{"compound": "tin disulfide", "space_group": "I4̄2d, No. 122", "method": "DD-RSH-CAM", "calculated band gap Eg [eV]": 3.68, "experiment": "SnS2 (P-3m1): band gap = 2.28 eV (single crystal, XPS and inverse photoemission)"}